DFT results

1. cubic perovskite barium stannate, start: r²SCAN: GW (G0W0 from r²SCAN) calculated E_gap 2.97 eV; vs expt.: band gap = 2.97 eV (cubic perovskite, single crystal, 300 K, STEM-EELS)
2. BiF13O3Zn7 (space group P21): DD-r²SCANH with spin-orbit coupling calculated E_gap 3.52 eV